cubic YPd₂Sn (space group Fm3̄m, No. 225) by PBEsol+SOC → electrical resistivity at 300 K 94.0 micro-ohm cm [measured: resistivity = 70.45 μΩ cm (polycrystal, 300 K, ac van der Pauw four-probe)]
Ca2Cu5Al5 (space group Pmmm) by r2SCAN meta-GGA → electrical resistivity at 300 K 13.0 micro-ohm cm
Co8Ir (space group I4/mmm) by DFT (PBEsol) → electrical resistivity at 300 K 8.4 micro-ohm cm
trigonal Zr₉O₂N₄ (space group P3̄c1, No. 165) by r2SCAN meta-GGA → electrical resistivity at 300 K 63.0 micro-ohm cm
tetragonal ScPt₅Si (space group P4/mmm, No. 123) by PBEsol+SOC → electrical resistivity at 300 K 14.0 micro-ohm cm